First-principles data

crystal	space group	expt.	functional	volume [Å³ per atom]
NH$_4$P	P$\bar{1}$, #2	-	PBE+D3	10.5
AgCr$_2$Se$_3$Cl	Ima2, #46	-	r²SCAN	21.9
CsUO$_3$Cl	P2$_1$/m, #11	volume 22.59 Å³/atom (296 K, diffraction)	r²SCAN	23.1
MgRu$_4$Sn$_3$	R3, #146	-	r²SCAN	16.7
KNb(CN)3	P-6m2	-	r²SCAN	17.5
KCuI4	Cmcm	-	r²SCAN+rVV10	37.2
FeGaIrO$_6$	Cmmm, #65	-	r²SCAN+U	10.4
ThPaSb	P4/nmm, #129	-	PBE	28.6